Calculated properties

At the r²SCAN level, CeBN$_2$ (space group P-1) shows an atomic volume of 12 Å³/atom. In the lab, it shows a volume of 12.31 Å³/atom (diffraction).

At the r²SCAN level, Ta$_2$Ge$_2$C (space group P6$_3$/mmc) shows an atomic volume of 15 Å³/atom.

According to r²SCAN, Zr$_3$Ge$_2$O$_{10}$ (space group I4$_1$/a) has an atomic volume of 11 Å³/atom.

At the r2SCAN+rVV10 level, Pa(OH)$_5$·H$_2$O (space group Cm) shows an atomic volume of 8 Å³/atom.

According to r2SCAN+U, copper vanadium oxide (CuVO$_4$) (space group C2/c) has an atomic volume of 12 Å³/atom.

According to r2SCAN+rVV10, strontium yttrium oxide (SrYO) (space group C2/m) has an atomic volume of 32 Å³/atom.

At the PBEsol level, YZr$_8$Al$_2$Pb$_4$N$_4$ (space group Pm) shows an atomic volume of 19 Å³/atom.

At the BEEF-vdW level, intermetallic CaLaPd$_6$ (space group P4/mmm) shows an atomic volume of 19 Å³/atom.

At the HSE06 level, Cu$_2$BeSiSe$_2$S$_2$ (space group Pc) shows an atomic volume of 18 Å³/atom.

According to r²SCAN, tsumgallite (GaO(OH)) has an atomic volume of 8 Å³/atom. Measurements on it find a volume of 8.22 Å³/atom (293 K, diffraction).

According to r2SCAN+rVV10, potassium calcium bromide (K$_2$CaBr$_4$) (space group Pbam) has an atomic volume of 34 Å³/atom.

According to r²SCAN, Re3Pt4 (space group P63/m) has an atomic volume of 15 Å³/atom.

At the r²SCAN level, D022 VPt$_3$ shows an atomic volume of 15 Å³/atom. Experimentally, it has a volume of 14.58 Å³/atom (diffraction).

According to r²SCAN, Sc2VC2 (space group P-3m1) has an atomic volume of 13 Å³/atom.

According to r²SCAN, intermetallic Co$_2$IrPt$_2$ (space group R-3m) has an atomic volume of 14 Å³/atom.

At the r2SCAN+rVV10 level, intermetallic ThNi$_3$ (space group Cmcm) shows an atomic volume of 15 Å³/atom.

According to r²SCAN, intermetallic CaCu$_2$Ga$_5$ (space group Immm) has an atomic volume of 17 Å³/atom.

According to HSE06, tetragonal garnet CaGeO$_3$ has an atomic volume of 12 Å³/atom. As measured, CaGeO3 (Pnma) has a volume of 10.32 Å³/atom (diffraction).

At the r2SCAN+rVV10 level, Cs$_2$SnSe$_2$S (space group C2/m) shows an atomic volume of 38 Å³/atom.

At the r²SCAN level, intermetallic V$_2$RuPd (space group P4/nmm) shows an atomic volume of 14 Å³/atom.

At the r2SCANh level, Ag$_{23}$GaBAs$_7$S$_{32}$ (space group Cm) shows an atomic volume of 22 Å³/atom.

At the r²SCAN level, potassium lanthanum niobium oxide (KLaNb$_4$O$_{12}$) (space group Amm2) shows an atomic volume of 14 Å³/atom.

According to r²SCAN, Ta3Re4Al (space group I4/mmm) has an atomic volume of 16 Å³/atom.

According to r²SCAN, intermetallic Ce$_2$Co$_3$Ga (space group P6$_3$/mmc) has an atomic volume of 16 Å³/atom.